Calculated properties

HSE06 gives CuBe₂GaTe₄ in I4̄ a theoretical direct gap E_g^dir of 1.83 eV and a theoretical E_g (with SOC) of 1.35 eV.
HSE06 gives ordered Mg₀.₅Cd₀.₅S in P4̄m2 a theoretical direct gap E_g^dir of 3.15 eV, a ρ of 3.47 g/cm3 and an energy relative to competing phases of 13 meV/atom.
HSE06 gives Li₄HfS₄ in I4̄2m a theoretical direct gap E_g^dir of 4.59 eV and a theoretical E_g (with SOC) of 4.15 eV.
HSE06 predicts that Ca₄SnS₅ in I4/mmm has a theoretical direct gap E_g^dir of 0.71 eV.
HSE06 gives Al2Ge2O7 in C2/c a theoretical direct gap E_g^dir of 5.62 eV.
HSE06 predicts that Pb₄GeTeS₄ in R3m has a theoretical direct gap E_g^dir of 0.88 eV and a theoretical E_g (with SOC) of 0.49 eV.
HSE06 predicts that SrSbF₅ in Pbcm has a theoretical direct gap E_g^dir of 6.31 eV.
r2SCANh predicts that Ag₆SiO₄(SO₄) in I4₁/amd has a theoretical direct gap E_g^dir of 0.80 eV, a ρ of 6.38 g/cm3 and an energy relative to competing phases of -12 meV/atom.
HSE06 predicts that Pb2ZnO5 in Cmcm has a theoretical direct gap E_g^dir of 1.03 eV, a theoretical E_g (with SOC) of 0.86 eV, a ρ of 8.04 g/cm3 and an energy relative to competing phases of 61 meV/atom.
HSE06 predicts that ullmannite-type BiIrSe has a theoretical direct gap E_g^dir of 1.61 eV.
HSE06 predicts that ilmenite-type ZnTiO₃ has a theoretical direct gap E_g^dir of 4.80 eV. When ZnTiO3 (R-3) is measured, the band gap is 3.1 eV.
HSE06 gives RbBS2 in R-3c a theoretical direct gap E_g^dir of 3.86 eV and a theoretical E_g (with SOC) of 3.86 eV.
HSE06 gives 3R-CuScO₂ a theoretical direct gap E_g^dir of 3.65 eV. When it is measured, the optical gap is 3.88 eV (3-layer polytype, powder, UV-vis absorption spectra).
HSE06 gives Ca₃Fe₄V₆O₂₄ in P1̄ a theoretical direct gap E_g^dir of 3.78 eV.
HSE06 gives AlVMoO₇ in Pnma a theoretical direct gap E_g^dir of 3.86 eV.
HSE06 gives Bi₂MgO₄ in C2/m a theoretical direct gap E_g^dir of 3.74 eV and a theoretical E_g (with SOC) of 3.15 eV.
HSE06 predicts that Ca₅Sn₂As₆ in Pbam has a theoretical direct gap E_g^dir of 0.91 eV and a theoretical E_g (with SOC) of 0.80 eV.
HSE06 predicts that Ge₂SiO₆ in C2/c has a theoretical direct gap E_g^dir of 6.12 eV.
HSE06 gives Ag₂MgGeO₄ in I4̄ a theoretical direct gap E_g^dir of 2.21 eV, a theoretical E_g (with SOC) of 1.95 eV, a ρ of 5.63 g/cm3 and an energy relative to competing phases of 20 meV/atom.
HSE06 predicts that NaLa(CO₃)₂ in Pmc2₁ has a theoretical direct gap E_g^dir of 5.74 eV, a theoretical E_g (with SOC) of 5.74 eV, a ρ of 3.59 g/cm3 and an energy relative to competing phases of 25 meV/atom.
HSE06 predicts that SiTe in R3m has a theoretical direct gap E_g^dir of 0.31 eV.
HSE06 gives ordered Mg₀.₄Hg₀.₂Zn₀.₄Se in I4̄m2 a theoretical direct gap E_g^dir of 1.88 eV and a theoretical E_g (with SOC) of 1.76 eV.
HSE06 predicts that BiInTeO₆ in P3̄1c has a theoretical direct gap E_g^dir of 3.67 eV.
HSE06 gives La₃Ga₅O₁₂ in Ia3̄d a theoretical direct gap E_g^dir of 4.77 eV.